DFT results

SiZr3O8 [Pmmm, No. 47] by PBE0 → calculated min. direct gap 3.595 eV
LaNaSbI [P4/mmm, No. 123] by DFT-PBE → formation energy -1.18 eV atom⁻¹
hafnium zirconium titanium nitride HfZrTiN3 [P3m1, No. 156] by DFT-r2SCAN → density of states N(E) averaged over approximately EF ± 0.2 eV 0.332 states/eV per atom
GaB2N2P [P3m1] by DFT (LDA) (remark: doubtful: it includes the strain energy of another functional's geometry) → formation energy -0.64 eV atom⁻¹
Pb2TeO5 [C2/c, No. 15] by SevenNet-0 (machine-learned potential) → cell volume per atom 15.5 Å3/atom [experiment: volume 14.66 Å³/atom (diffraction)]
hafnium vanadium oxide Hf3VO8 [P-4m2, No. 115], P = 6 GPa by PW91 → maximum site-projected spin moment 1.061 Bohr magnetons
SnGe2Si3N8 [Pm], -1.2% biaxial strain in the (001) plane by DFT-PBEsol → distance from nitrogen to the furthest atom in its first coordination sphere 2.016 angstrom, lattice strain Δd/d0 of the (001) planes 0.808 %
Sc3GaN4 [I4/mmm] by DFT-PBE → G_Hill 135.1 GPa, Young's modulus E in the Hill approximation 329.2 GPa, C11 342.4 GPa, C12 111.7 GPa, C13 127.8 GPa